Calculations on Ti$_{2}$ZrVGe$_{2}$ (P$\bar{4}$m2) (-1.5% biaxial strain in the (001) plane, other dimensions held) with PBEsol yield an electronic DOS in a window of about ±0.2 eV centered on the Fermi energy of 0.830 states/eV per atom, a strain energy per atom of 7.301 meV/atom and a direction-averaged in-plane stress σ$_{ip}$ (positive for tension) of -5.019 GPa.
With MVS, we obtain for η-AuSn4 (Ccce) (+0.8% uniaxial strain along [100]) an electronic DOS in a window of about ±0.2 eV centered on the Fermi energy of 0.373 states/eV per atom.
With HSE06, we obtain for Mg$_{2}$Sn$_{3}$ (R$\bar{3}$m) (on the lattice of Mg2In3) (remark: doubtful) an electronic DOS in a window of about ±0.2 eV centered on the Fermi energy of 0.379 states/eV per atom.
With HSE06, we obtain for LaZnGe (Imma) an electronic DOS in a window of about ±0.2 eV centered on the Fermi energy of 0.465 states/eV per atom.
Calculations on ScTi$_{2}$Zn$_{6}$ (P6/mmm) with TM yield an electronic DOS in a window of about ±0.2 eV centered on the Fermi energy of 0.786 states/eV per atom.
Calculations on CaAg$_{5}$Si (P4/mmm) (on the lattice of CaPd5Si) with HSE12s yield an electronic DOS in a window of about ±0.2 eV centered on the Fermi energy of 0.308 states/eV per atom.
Calculations on Mo$_{2}$CrMn$_{3}$ (R$\bar{3}$m) (-0.5% biaxial strain in the (0001) plane) with r2SCAN+rVV10 yield an electronic DOS in a window of about ±0.2 eV centered on the Fermi energy of 1.361 states/eV per atom, a strain energy per atom of 0.779 meV/atom and a direction-averaged in-plane stress σ$_{ip}$ (positive for tension) of -2.364 GPa.
Calculations on Sc$_{4}$AuZn$_{3}$ (P4/mmm) with HSEsol yield an electronic DOS in a window of about ±0.2 eV centered on the Fermi energy of 0.363 states/eV per atom.
With HSE06, we obtain for Au$_{2}$Al$_{3}$ (P$\bar{3}$m1) an electronic DOS in a window of about ±0.2 eV centered on the Fermi energy of 0.255 states/eV per atom.
With LDA, we obtain for AgIn (C2/m) an electronic DOS in a window of about ±0.2 eV centered on the Fermi energy of 0.318 states/eV per atom and a mean Fermi speed of 12.05 10⁵ m/s.
Calculations on Sr$_{2}$Cu$_{3}$Ge (R$\bar{3}$m) (on the lattice of Sr2Pd3Ge) with HSE06 yield an electronic DOS in a window of about ±0.2 eV centered on the Fermi energy of 0.385 states/eV per atom.
Calculations on Ba2IrNi (R3m) with r2SCAN+D3(BJ) yield an electronic DOS in a window of about ±0.2 eV centered on the Fermi energy of 0.525 states/eV per atom, a mean Fermi speed of 2.806 10⁵ m/s, a spin polarization ratio near the Fermi energy of 7.09 % and a maximum atom-resolved spin moment of 0.078 μB.
With PBEsol, we obtain for CaMgSi$_{2}$Al (I$\bar{4}$m2) an electronic DOS in a window of about ±0.2 eV centered on the Fermi energy of 0.375 states/eV per atom, an isotropic shear modulus μ (Hill approximation) of 21.69 GPa, an E$_{VRH}$ of 58.57 GPa, a C$_{11}$ of 96.74 GPa, a C$_{12}$ of 50.17 GPa and a C$_{13}$ of 46.44 GPa.
With WC, we obtain for HfGaZn (Imma) an electronic DOS in a window of about ±0.2 eV centered on the Fermi energy of 0.568 states/eV per atom.
With HSE06, we obtain for AuCu$_{2}$Al (Pmmm) (on the lattice of AuCu2Zn) (remark: doubtful: the k-mesh, or the interpolation on it, may be too coarse) an electronic DOS in a window of about ±0.2 eV centered on the Fermi energy of 0.235 states/eV per atom and a mean Fermi speed of 11.21 10⁵ m/s.
Calculations on cubic niobium carbide (+0.75% uniaxial strain along [111]) with LDA yield an electronic DOS in a window of about ±0.2 eV centered on the Fermi energy of 0.365 states/eV per atom, a mean Fermi speed of 8.031 10⁵ m/s, a strain energy per atom of 0.830 meV/atom and a tension-positive uniaxial stress of 3.366 GPa.
With LDA (VWN), we obtain for Co$_{2}$PtNi (I4/mmm) (-3% biaxial strain in the (100) plane) an electronic DOS in a window of about ±0.2 eV centered on the Fermi energy of 1.245 states/eV per atom, a mean Fermi speed of 2.743 10⁵ m/s, a spin polarization ratio near the Fermi energy of -70.21 % and a maximum atom-resolved spin moment of 1.739 μB.
With PBEsol, we obtain for Nb$_{4}$Co (I4/m) an electronic DOS in a window of about ±0.2 eV centered on the Fermi energy of 0.920 states/eV per atom, an isotropic shear modulus μ (Hill approximation) of 51.35 GPa, an E$_{VRH}$ of 141.7 GPa, a C$_{11}$ of 274.1 GPa, a C$_{12}$ of 165.3 GPa and a C$_{13}$ of 147.0 GPa.
With PBEsol, we obtain for NiWP$_{2}$ (P6$_{3}$/mmc) an electronic DOS in a window of about ±0.2 eV centered on the Fermi energy of 0.254 states/eV per atom.
Calculations on titanium digermanide (TiGe$_{2}$) (I4/mmm) with r²SCAN yield an electronic DOS in a window of about ±0.2 eV centered on the Fermi energy of 0.871 states/eV per atom and a mean Fermi speed of 4.570 10⁵ m/s.
Calculations on nickel monosilicide (NiSi) (Imma) (on the lattice of NiAl) with PBEsol yield an electronic DOS in a window of about ±0.2 eV centered on the Fermi energy of 0.595 states/eV per atom, a mean Fermi speed of 4.245 10⁵ m/s, an isotropically averaged Drude plasma energy of 5.807 eV and a direction-averaged ρλ of 8.195 10⁻¹⁶ Ω m². Experimentally, unstrained NiSi (Pnma) has a plasma energy of 3.8 eV (Drude fit to optical constants).
With LDA, we obtain for MgCd2Te3 (P-3m1) an electronic DOS in a window of about ±0.2 eV centered on the Fermi energy of 0.365 states/eV per atom.
With rVV10, we obtain for δ-Sb$_{2}$Te (+1.5% biaxial strain in the (10-10) plane) an electronic DOS in a window of about ±0.2 eV centered on the Fermi energy of 0.069 states/eV per atom, a strain energy per atom of 2.490 meV/atom and a direction-averaged in-plane stress σ$_{ip}$ (positive for tension) of 0.758 GPa.
With r²SCAN, we obtain for YAg$_{2}$Si$_{2}$ (I4/mmm) an electronic DOS in a window of about ±0.2 eV centered on the Fermi energy of 0.195 states/eV per atom, an isotropically averaged Drude plasma energy of 4.444 eV, a Drude plasma frequency for light polarized in the basal plane of 4.532 eV, a Drude ħω_p (c-axis component) of 4.262 eV, a direction-averaged ρλ of 21.79 10⁻¹⁶ Ω m² and a product of resistivity and electron mean free path in the ab plane of 22.17 10⁻¹⁶ Ω m².
With PBEsol, we obtain for V$_{6}$Sn$_{2}$O (P$\bar{3}$m1) an electronic DOS in a window of about ±0.2 eV centered on the Fermi energy of 0.656 states/eV per atom, an isotropic shear modulus μ (Hill approximation) of 64.91 GPa, an E$_{VRH}$ of 173.0 GPa, a C$_{11}$ of 232.5 GPa, a C$_{12}$ of 130.8 GPa and a C$_{13}$ of 124.7 GPa.
Calculations on C15 TaV$_{2}$ (Fd$\bar{3}$m) (-3% uniaxial strain along [110]) with r2SCAN+SOC yield an electronic DOS in a window of about ±0.2 eV centered on the Fermi energy of 1.235 states/eV per atom, a strain energy per atom of 4.681 meV/atom and a tension-positive uniaxial stress of -3.668 GPa.
With r²SCAN, we obtain for Zr2Ni2Sn (Cmmm) (-0.75% biaxial strain in the (010) plane) an electronic DOS in a window of about ±0.2 eV centered on the Fermi energy of 0.563 states/eV per atom, a strain energy per atom of 1.484 meV/atom and a direction-averaged in-plane stress σ$_{ip}$ (positive for tension) of -1.822 GPa.
Calculations on RuAuZn$_{2}$ (Fm$\bar{3}$m) with PBEsol yield an electronic DOS in a window of about ±0.2 eV centered on the Fermi energy of 0.386 states/eV per atom, a mean Fermi speed of 5.434 10⁵ m/s, an isotropic shear modulus μ (Hill approximation) of 66.52 GPa, an E$_{VRH}$ of 178.1 GPa, a C$_{11}$ of 231.6 GPa and a C$_{12}$ of 159.8 GPa.
Calculations on AuGePSe (R3m) with revTPSS yield an electronic DOS in a window of about ±0.2 eV centered on the Fermi energy of 0.182 states/eV per atom and a mean Fermi speed of 4.361 10⁵ m/s.
Calculations on KNa$_{2}$Hg$_{3}$SbP (R3m) with r²SCAN yield an electronic DOS in a window of about ±0.2 eV centered on the Fermi energy of 0.375 states/eV per atom.
With r²SCAN, we obtain for SrPdIn (C2/m) an electronic DOS in a window of about ±0.2 eV centered on the Fermi energy of 0.579 states/eV per atom, an isotropically averaged Drude plasma energy of 4.150 eV and a direction-averaged ρλ of 16.49 10⁻¹⁶ Ω m².
Calculations on La$_{4}$RuAu (Cmmm) with PBEsol yield an electronic DOS in a window of about ±0.2 eV centered on the Fermi energy of 1.110 states/eV per atom, an isotropically averaged Drude plasma energy of 2.771 eV and a direction-averaged ρλ of 20.82 10⁻¹⁶ Ω m².